First-principles data

Cu1 K1 O2 [#63], spin-unpolarized | r2SCAN | shear modulus 19 GPa | elastic modulus 50 GPa
Li5Cu3S4 [Pm] | PBEsol | PBEsol thermal expansion mode cancellation ratio −α_neg/α_pos at room temperature 0.0 %
Ruddlesden-Popper K₃Cu₂F₇ | r2SCAN | mean atomic volume 14.2 Å³ per atom [measured: volume 14.77 Å³/atom (diffraction)]
S5 Sc1 Ti4 [#187] | r2SCAN | incompressibility 137 GPa
KAuSe2 [P4/mbm] | HSE06 | calculated smallest direct gap 2.02 eV | crystallographic density Dx 5.71 g/cm3 | formation energy ΔEcp relative to the most competing phases -16 meV per atom
YPt2In [R-3m], no spin | r2SCAN | E_form -1.00 eV per atom
O4 Pa1 Y1 [#123] | HSE06 | calculated VBM–CBM gap 4.08 eV
Cl2O [I41/amd] | r2SCAN | crystallographic density Dx 2.12 g/cm3 | formation energy ΔEcp relative to the most competing phases 297 meV per atom | cohesive energy per atom 1.60 eV per atom
Pt3 Sc3 Ti2 [#193] | r2SCAN | crystallographic density Dx 9.27 g/cm3 | formation energy ΔEcp relative to the most competing phases 21 meV per atom | cohesive energy per atom 5.85 eV per atom | D(EF) 0.90 per eV per atom
Cu1 F6 Pb1 [#2] | HSE06 | calculated smallest direct gap 2.84 eV
Fe1 O4 S1 [#82] | r2SCAN+U | mean atomic volume 15.9 Å³ per atom [measured: Fe1 O4 S1 (Pnma): volume 11.81 Å³/atom (293 K, diffraction)]
Ag1 Cr1 S4 Zr1 [#74] | r2SCAN | E_form -1.19 eV per atom
Bi1 Cd1 I1 O2 [#63] | HSE06 | magnetization M 0.00 μ_B/atom
Nb1 Te4 Tl3 [#217] | r2SCAN with spin-orbit coupling | r2SCAN overall share of conduction-band-edge spins along a single axis 33 % | valley splitting at the valence band maximum (r2SCAN) 0.000 meV
Cs2 F6 Mn1 Pb1 [#225] | r2SCANh | magnetization M 0.00 μ_B/atom
Al4 Ce1 Ir4 [#129] | r2SCAN (remark: the magnetic order is undecided) | largest atomic magnetic moment 0.76 Bohr magnetons | net magnetization 0.06 T | magnitude of the spin polarization at the Fermi level 38 % | FM stabilisation energy against the most favourable competing order 0.0 meV per magnetic atom